Calculated properties

Formula  Space group  Case  Method  Remark  Result  experiment
hexagonal gadolinia  -  -  HSE06  -  maximum site-projected spin moment 6.844 Bohr magnetons  -
trigonal BaRhO6Cl  P312, No. 149  -  PBEsol+DMFT  -  maximum long-time d-shell magnetic moment in the paramagnetic phase 0.000 Bohr magnetons; largest equal-time local magnetic moment of any d shell 1.143 Bohr magnetons  -
tetragonal Eu2Zn7Al  P-4m2, No. 115  -  AM05+U  -  maximum site-projected spin moment 6.738 Bohr magnetons  -
monoclinic MnTaSe3  P21/m, No. 11  at a pressure of 4 GPa  HSE06  -  average DOS within approximately ±0.2 eV of the Fermi level 0.439 states/eV per atom; maximum site-projected spin moment 4.043 Bohr magnetons  -
tetragonal Ca2Ir4InGe3  P-4m2, No. 115  -3.6% strain along the [001] axis, no transverse cell relaxation  PBEsol  doubtful  average DOS within approximately ±0.2 eV of the Fermi level 0.432 states/eV per atom  -
monoclinic Ta2Mo5  C2/m, No. 12  -  OFR2  -  average volume per atom 16 A^3/atom  -
orthorhombic Cr6FePd5  Immm, No. 71  -  SCAN+rVV10  -  calculated band-gap energy 0.0 eV  -
orthorhombic Hf3Zr2TiCu6  Cmm2, No. 35  -  PET-MAD-S 1.6 (machine-learned potential)  -  average volume per atom 17 A^3/atom  -
Ge4Si5C3  Pm  at 8 GPa  HSE06  -  average volume per atom 15 A^3/atom  -
Mn2NiO2F5  P-1  -  PBE+U  -  total magnetic moment per atom 0.9 Bohr magnetons per atom  -
trigonal Nb3Mn5Co3Zn  P3m1, No. 156  -0.75% uniaxial deformation along [0001]  PBEsol  -  unit-cell edge length a 4.710 angstrom; c-axis lattice parameter 7.620 angstrom; ρ_calc 9.026 g/cm^3; mean nearest-neighbour (NN) spacing 2.437 angstrom; shortest Zn–X distance (X in the first shell) 2.689 angstrom; maximum distance from Zn to its first-shell neighbors 2.867 angstrom  -
MoNi3  Pmmm  -  PBEsol  -  average volume per atom 12 A^3/atom  MoNi3 (Pmmn): volume = 11.90 Å³/atom (diffraction)